Calculated properties

Crystal & Symmetry & System & Theory & G [GPa] & E [GPa] & experiment \\
\hline
Ru₄Pt₄Sb & Cmmm & - & DFT (r2SCAN) & 111.6 & 289 & - \\
Mn₃Ni₅As₄ & Pm & - & DFT (r2SCAN) & 38 & 103 & - \\
L21 Ni₂TiGa & - & - & DFT (PBE) & 48.8 & 133 & - \\
IrBe₂ & Pnma & - & DFT (PBE) & 116.5 & 294 & - \\
NiFeN & P4/mmm & - & DFT (r2SCAN) & 93 & 241 & - \\
LiEuAs & Pnma & - & DFT (r2SCAN) & 32 & 78 & - \\
6R-PbI₂ & R3̄m & - & r²SCAN+rVV10 & 7 & 17 & PbI2 (CdI2 type, P-3m1): shear modulus 6.59 GPa (298 K, Hill average from single-crystal constants, Brillouin scattering) \\
TlTaSe₃ & Pnma & - & r²SCAN+rVV10 & 17 & 44 & - \\
LaRhGe & Pnma & - & DFT (r2SCAN) & 49.5 & 128 & - \\
SrGdBi & I4/mmm & - & r²SCAN+rVV10 & 24 & 61 & - \\
SiO₂ & R3̄ & - & DFT (r2SCAN) & 13 & 28 & SiO2 (P3121): shear modulus 44.3 GPa (295 K, Voigt-Reuss-Hill average of measured elastic constants); SiO2 (amorphous): Young's modulus 70 GPa (293 K) \\
Mg2IrAg & Fm-3m & - & DFT (r2SCAN) & 32 & 87 & - \\
Ti4Ag & I4/mmm & no spin & DFT (r2SCAN) & 42 & 112 & - \\
TbPtZn & Pnma & - & DFT (PBE) & 28.4 & 78 & - \\
Pd₄CuHg₂Sn & Cmmm & - & DFT (r2SCAN) & 29 & 82 & - \\
Na5Cu3Au2O10 & C2/m & - & r²SCAN+rVV10 & 35 & 91 & - \\
Gd2OsIn8 & P4/mmm & - & DFT (r2SCAN) & 38.6 & 98 & - \\
KSnI₃ & Pnma & - & DFT (r2SCAN) & 6 & 17 & - \\
C14 YOs₂ & - & - & DFT (r2SCAN) & 49 & 138 & - \\
Ir₂Cu₃Au₃Be₄ & P4/mmm & - & DFT (r2SCAN) & 62 & 167 & - \\
NiMnF₆ & R3̄ & - & r²SCAN+U & 40 & 90 & - \\
Na6(SO4)2ClF & Fm-3m & - & DFT (r2SCAN) & 29.9 & 74 & - \\
Ta₃W₂C₄ & R3̄m & non-spin-polarized & DFT (r2SCAN) & 186 & 471 & - \\
PdPtSi & I4̄m2 & - & DFT (PBE) & 45 & 126 & - \\
W₇Co₆ & R3̄m & - & DFT (PBE) & 118 & 313 & - \\
CoPt₂O₃ & C2 & - & r²SCAN+U & 75.6 & 203 & - \\
Ta₆CN₂ & P3̄m1 & - & DFT (r2SCAN) & 125.5 & 328 & - \\
PtAl₂Te₄ & I4/m & - & DFT (r2SCAN) & 21 & 48 & - \\
Hf₆Hg₂Se & P6̄2m & - & DFT (r2SCAN) & 53 & 139 & - \\
Li₄GdHg₄ & I4/mmm & - & DFT (r2SCAN) & 16 & 41 & - \\
FeTiO₃(OH) & Pc & - & r²SCAN+U & 98 & 248 & - \\
Y₅CdAs₄ & I4/m & - & DFT (r2SCAN) & 32 & 84 & - \\